HfNb5C4 in C2/m
functional: DFT (r2SCAN)
cell volume per atom: 13.4 Å3/atom

Ni16OS15 in P-6m2, no. 187
functional: hybrid DFT (HSE06)
computed Eg: 2.15 eV

siderotil (FeSO4·5H2O)
functional: hybrid DFT (HSE06)
computed lowest direct bandgap: 4.30 eV

CoHf2O5 in Cmcm, no. 63
functional: r²SCAN+U
magnetization M: 0.00 μB/atom

Mg4NiO5 in I4/m, no. 87
functional: r²SCAN+U
modulus of rigidity (G): 129.8 GPa
tensile modulus: 312 GPa

TiV2Se3 in P6_3/mmc, no. 194
functional: r²SCAN+rVV10
largest local moment: 2.35 Bohr magnetons
magnetisation μ0M: 0.00 T
energy of the lowest non-ferromagnetic order relative to the ferromagnetic state: -149 meV per magnetic atom

Au2Ir2Te5 in C2/m, no. 12
functional: r²SCAN+rVV10
magnetization M: 0.00 μB/atom

Tl6SeS2 in P31m, start: r²SCAN
functional: G0W0 from r²SCAN
minimum direct gap from r²SCAN-based G₀W₀: 1.69 eV
energy difference between the lowest direct and fundamental quasiparticle gaps (G₀W₀, r²SCAN starting point): 0.18 eV

AuHfTiO5 in Pmmn
functional: r²SCAN+U
formation energy per atom: -2.57 eV atom⁻¹

Mn(O2)(OH)2·4H2O in C2/c, no. 15
functional: HSE06+D3
computed Eg: 3.04 eV

NiAs-type manganese monoselenide
functional: DFT (r2SCAN)
modulus of rigidity (G): 33 GPa
tensile modulus: 86 GPa

(211)-oriented Hf3P4 surface in I-43d, no. 220
functional: DFT (r2SCAN)
surface energy γ: 1.07 J/m²

Ag2NbSbO6 in R3, no. 146
functional: DFT (r2SCAN)
cell volume per atom: 13.7 Å3/atom

YZn3GaBi4 in P1, no. 1
functional: r²SCAN+rVV10
crystallographic density Dx: 8.57 g cm⁻³
E_hull (compound itself excluded from the hull): 60 meV/atom
E_coh: 2.74 eV atom⁻¹
density of states at the Fermi level: 0.22 per eV per atom

NiPd2 in I4/mmm
functional: DFT (r2SCAN)
cell volume per atom: 13.6 Å3/atom

Mg2TaO4 in P1, no spin
functional: DFT (r2SCAN)
formation energy per atom: -2.91 eV atom⁻¹

Mg5Ni5Sb2 in R-3m
functional: the learned potential PET-OMATPES, at its own relaxed structure and not DFT's
V0 (MLIP-relaxed structure): 17.13 Å3/atom
E_f (MLIP energies, MLIP-relaxed geometries): -0.128 eV atom⁻¹
energy relative to competing phases from a machine-learning potential at its own optimized geometries: 179 meV/atom

P3NO9 in Cc
functional: hybrid DFT (HSE06)
computed Eg: 4.01 eV

Sc4Ge4NO2F27 in P1, no. 1
functional: r²SCAN+rVV10
formation energy per atom: -3.08 eV atom⁻¹

TiCO3 in R-3c
functional: r²SCAN+U+rVV10
cell volume per atom: 10.3 Å3/atom

ZrTa3Fe7Co in P3m1, no. 156
functional: DFT (r2SCAN)
modulus of rigidity (G): 89 GPa
tensile modulus: 228 GPa

CeMnFeB6 in Pbam
functional: DFT (r2SCAN)
crystallographic density Dx: 6.17 g cm⁻³
E_hull (compound itself excluded from the hull): 102 meV/atom
E_coh: 5.89 eV atom⁻¹
density of states at the Fermi level: 0.30 per eV per atom

Y2RuO7 in P4/mbm, no. 127
functional: r²SCAN+rVV10
crystallographic density Dx: 5.24 g cm⁻³
E_hull (compound itself excluded from the hull): 294 meV/atom
E_coh: 5.66 eV atom⁻¹
density of states at the Fermi level: 0.26 per eV per atom

Ti2Zn3Si in P4mm, no. 99
functional: DFT (r2SCAN)
formation energy per atom: -0.29 eV atom⁻¹

NiAs-type titanium(II) selenide in P6_3/mmc, no. 194
functional: DFT (r2SCAN)
largest local moment: 1.02 Bohr magnetons
magnetisation μ0M: 0.00 T
abs((N_↑ − N_↓)/(N_↑ + N_↓)) at EF: 0.00 %
energy of the lowest non-ferromagnetic order relative to the ferromagnetic state: -56.8 meV per magnetic atom

Cu2RhTiO6 in P2_1, no. 4
functional: DFT (r2SCAN)
cell volume per atom: 10.2 Å3/atom

(011)-oriented Mn2Fe5 surface in P-1, no. 2
functional: DFT (r2SCAN)
surface energy γ: 2.21 J/m²

La3OsO7 in Cmcm, no. 63
functional: DFT (r2SCAN)
largest local moment: 1.36 Bohr magnetons
magnetisation μ0M: 0.00 T
energy of the lowest non-ferromagnetic order relative to the ferromagnetic state: -62.6 meV per magnetic atom
measured: ordered moment = 1.7 μB (for Os, at 5 K, by neutron diffraction, on a powder)

Hf3O5(O2) in P2_1/m, no. 11
functional: r²SCAN+rVV10
formation energy per atom: -3.36 eV atom⁻¹

Zr2FePt in Pmma, double counting: fixed, bands: pbesol, kelvin: 600
functional: PBEsol+DMFT at 600 K with a fixed double counting
smaller of the magnetic-ion shares of the valence and conduction band edge states in DMFT, taken as 0 when no gap exists or a wide band sets it: 0.00 %

GaTe3Cl4 in P1, no. 1
functional: r²SCAN+rVV10
incompressibility: 12 GPa

BPTeSe3 in P1, no. 1
functional: r²SCAN+rVV10
formation energy per atom: 0.00 eV atom⁻¹